{"formula": "NaI", "sg": "Fm-3m", "lab value": "NaI (Fm-3m): highest zone-centre phonon = 115 cm⁻¹ (film, far-infrared transmission)", "xc": "PBE", "remark": "without LO-TO splitting", "highest optical phonon frequency at Γ [cm⁻¹]": 103}
{"formula": "rock-salt SrS", "sg": "Fm-3m", "lab value": "zone-centre TO phonon = 185 cm⁻¹", "xc": "revPBE", "remark": "without LO-TO splitting", "highest optical phonon frequency at Γ [cm⁻¹]": 162}